DFT results

compound  symmetry  case  method  remark  result  experimental value
La4TiNb4O15  R-3c  -  DFT (r2SCAN)  -  ΔHf -3.21 eV/atom  -
BeB2O4  P21/c  -  DD-r2SCANH  -  calculated band gap 12.25 eV  -
Ba5Tl3  P63/mcm  -  DFT (PBEsol)  -  magnetization M 0.00 μB per atom  -
Ag3BiNiO6  C2  temperature: 300  Boltzmann equation in PET-MAD, on a structure that the potential relaxed and DFT didn't  -  coherence fraction κC/κL at 300 K (MLIP, BTE) 3.79 %; relative contribution of four-phonon processes to the scattering of heat-carrying modes at 300 K, from the Boltzmann transport equation with a machine-learned potential 14.5 %; MLIP-BTE mean free path Λ50 at 50% thermal conductivity accumulation at 300 K 22.8 nm; BTE-calculated a-axis lattice thermal conductivity κL at T = 300 K using a machine learning potential (MLP) 2.95 W/mK; b-axis lattice thermal conductivity at 300 K (machine-learned interatomic potential, phonon BTE) 2.85 W/mK; lattice thermal conductivity κL in the c direction at 300 K from the phonon BTE with a machine learning interatomic potential 7.40 W/mK  -
Sr2Dy2CuAuTe6  P21/m  -  r2SCAN+rVV10  -  crystal density 7.12 g/cm^3; energy above the convex hull of competing phases 4 meV atom⁻¹  -
BiMgSe2  R-3m  -  r2SCAN+rVV10  -  ΔHf -0.57 eV/atom  -
gamma-BiB3O6  P21/c  -  hybrid DFT (HSE06)  -  cutoff MFP giving half of the total lattice thermal conductivity at 300 K by the BTE with the HSE06 hybrid functional 9.1 nm; mean phonon thermal conductivity κph at 300 K for isotopically pure material (Boltzmann transport, HSE06) 4.08 W/mK; four-phonon scattering fraction for heat-carrying phonons at 300 K (BTE, HSE06) 6.7 %  -
Ba2Sn3O8  C2/m  -  DFT (r2SCAN)  -  max. principal κL (300 K, BTE, r2SCAN) 8.08 W/mK  -
ordered Sn0.75Ge0.25S  R3  -  r2SCANh  without LO-TO splitting  top zone-centre optical mode 307 1/cm  -
Rb4NaGaP2  Ibam  -  DFT (r2SCAN)  -  ΔHf -0.39 eV/atom  -
Li3Mg2CdBi3  Imm2  -  r2SCAN+rVV10  -  ΔHf -0.46 eV/atom  -
MgPd2Sn  Fm-3m  -  DFT (r2SCAN)  -  shear modulus G 41 GPa; modulus of elasticity in tension 112 GPa  -
Er7In9O24  R-3  -  DFT-LDA  -  crystal density 8.14 g/cm^3  -
Cs4BaSr3Sb3AsO12  P3  -  DFT (r2SCAN)  -  cell volume per atom 22.3 Å^3/atom  -
CaTa2O6  P-31m  -  PBE0  -  calculated band gap 6.68 eV  CaTa2O6 (phase not stated): band gap 4.0 eV
r-BS  R-3m  -  hybrid DFT (HSE06)  -  calculated band gap 2.92 eV  band gap 3.1 eV (rhombohedral layered r-BS, powder, 300 K, UV-visible absorption spectroscopy)